Calculated properties

We ran RPBE on willemite-II silicon nitride and found that its calculated widest gap near the Fermi level is 4.208 eV and its calculated gap between filled and empty levels is 4.208 eV. In experiments on Si3N4 (amorphous), the band gap is 5.0 eV (298 K).

When MgCdHg2Te4 (Pmm2) is calculated with GGA-PBEsol, the volume is 34.5 Å³/atom.

We ran DFT-LDA on Zr4Hf (P-6m2, No. 187) and found that its density of states within about 0.4 eV of the Fermi level is 1.188 states/eV per atom.

When ZrHfCl8 (P2, No. 3) is calculated with DFT-LDA, the volume is 24.5 Å³/atom.

When a Ti substitutional on Al (next to 4 P) in Al3P2As (P3m1, No. 156) (1/12 substitution) is calculated with GGA-PBEsol, the lattice constant a is 3.929 Å, the lattice constant c is 9.607 Å, the mean distance from the doped site to its 4 nearest neighbours is 2.418 Å and the change in volume per atom is 0.678 %.

We ran PBE+D2 on Al2InMgSi2 (Pmn2_1, No. 31) and found that its calculated band gap is 0.00 eV.

We ran PBE+D3(BJ) on an isolated sheet of HfSeTe (P3m1, No. 156) (3-layer) (remark: doubtful) and found that its work function is 4.76 eV.

We ran PBE+D4 on a neutral Al vacancy (site 1 of 2) in Ga2AlP3 (P3m1) (36-atom cell) (remark: doubtful: the moment doesn't fit the electron count, so bands are partly filled on this k-mesh) and found that its net spin moment of the cell is 1.375 μB and its largest spin moment on one atom is 0.342 μB.

We ran GGA-PBEsol on WMo6 (C2/m) and found that its volume is 15.4 Å³/atom.

We ran PBE+D3(BJ) on an isolated sheet of Ge4H (outermost H replaced by Cl) and found that its calculated band gap is 0.00 eV.

When a (110)-oriented zinc-blende aluminum antimonide surface (slab thickness = 15.4 Å) is calculated with HSE, the ionization energy is 5.26 eV. Experimentally, it has an ionisation energy of 5.15 eV (single crystal, (110) face, photoelectric threshold).

When Cd2SSe (Cm, No. 8) is calculated with MACE-MPA-0+D3(BJ) (machine-learned potential), the volume is 27.1 Å³/atom.

We ran GGA-PBE on a (100)-oriented CoDySi surface (Pnma, No. 62) (slab thickness = 3.5 Å) and found that its surface energy is 1.30 J/m2.

We ran optB88-vdW on the (100) surface of CaPd2Ge2 (I4/mmm) (6.5 Å film) (remark: doubtful: it includes the strain energy of another functional's geometry) and found that its surface energy is 1.08 J/m2.

When a (11-20)-oriented Mg5S3Se2 surface (R3m, No. 160) (slab thickness = 8.2 Å) is calculated with GGA-PBE, the electron affinity is 3.29 eV.

We ran GGA-PBEsol on CSi2 (Imma, No. 74) and found that its formation energy is 0.38 eV/atom.

When LiH2OCl (Cmcm) is calculated with PBE+D3, the volume is 10.9 Å³/atom. Measurements on it find a volume of 11.10 Å³/atom (diffraction).

We ran GGA-PBEsol on a (100)-oriented baddeleyite-type titanium dioxide surface (P2_1/c, No. 14) (slab thickness = 14.1 Å) and found that its calculated smallest direct gap is 2.276 eV. When bulk TiO2 (anatase, I41/amd) is measured, the smallest direct gap is 3.98 eV (experiment quoted from earlier work).

We ran WC on a (110)-oriented chalcopyrite copper indium diselenide surface (I-42d, No. 122) (slab thickness = 6.1 Å) and found that its electron affinity is 4.30 eV. Measurements on CuInSe2 (chalcopyrite, I-42d) find an electron affinity of 4.58 eV (300 K).

We ran GGA-PBEsol on a Nb substitutional on Hf (site 2 of 3) in ZrHf3S7Se (P1, No. 1) (1/6 substitution) (remark: doubtful) and found that its net spin moment of the cell is 0.967 μB and its largest spin moment on one atom is 0.521 μB.

We ran GGA-PBE on Eu4ClF7 (P-43m, No. 215) and found that its net magnetic moment is 2.33 μB/atom.

When a Co substitutional on Cr in FeCr2S4 (iron chromium sulfide) (I4_1/amd, No. 141) (1/8 substitution) is calculated with DFT-LDA, the density of states within about 0.4 eV of the Fermi level is 0.633 states/eV per atom, the spin polarisation near the Fermi level is 61.49 %, the net spin moment of the cell is 5.495 μB and the largest spin moment on one atom is 2.789 μB.

We ran DFT-LDA on Ta2W2GeSi7 (Imm2) and found that its density of states within about 0.4 eV of the Fermi level is 0.266 states/eV per atom.

We ran SevenNet-0 (machine-learned potential) on a substitutional Hg dopant in In (indium) (Im-3m, No. 229) (1/32 substitution) and found that its substitution energy is 0.03 eV.

When the (010) face of Ca2Ge (dicalcium germanide) (Pnma, No. 62) (slab thickness = 7.2 Å) is calculated with DFT-LDA (remark: doubtful: it includes the strain energy of another functional's geometry), the surface energy is 1.00 J/m2.

We ran GGA-PBEsol on a neutral O monovacancy (site 2 of 3) in SiO2 (silica) (P-1, No. 2) (36-atom supercell) and found that its calculated widest gap near the Fermi level is 5.434 eV and its calculated gap between filled and empty levels is 5.434 eV. In experiments on undoped SiO2 (α-quartz, P3121), the band gap is 8.9 eV.

We ran PBE+D3(BJ) on Nb substituting for Hf in 1T-HfSe2 (P-3m1) (1 in 9) and found that its lattice constant a is 3.681 Å, its lattice constant c is 6.077 Å, its mean distance from the doped site to its 6 nearest neighbours is 2.620 Å and its change in volume per atom is -2.181 %.

When the (10-11) surface of R8 Si (R-3) (19.6 Å film, hydrogen-capped) is calculated with HSEsol, the calculated band gap is 0.38 eV. As measured, bulk Si (Fd-3m) has a band gap of 1.11 eV (300 K).

We ran DFT-LDA on an isolated sheet of Bi2Te3 (bismuth telluride) (R-3m, No. 166) (3-layer) and found that its calculated band gap is 0.42 eV. As measured, Bi2Te3 (R-3m) has a band gap of 0.1 eV (film, 2 layers, Scanning tunnelling spectroscopy).

When a (001)-oriented β-sodium borohydride surface (P4_2/nmc, No. 137) (slab thickness = 14.5 Å) is calculated with DFT-LDA (remark: doubtful: it includes the strain energy of another functional's geometry), the surface energy is 0.31 J/m2.

When an isolated sheet of SnHf2S6 (C2/m, No. 12) (1 ML) is calculated with r2SCAN+D3(BJ), the ionization energy is 6.90 eV.

When Cs4TeSe5 (Cm) is calculated with revPBE, the hole mass (harmonic mean over directions) is 2.476 m_e.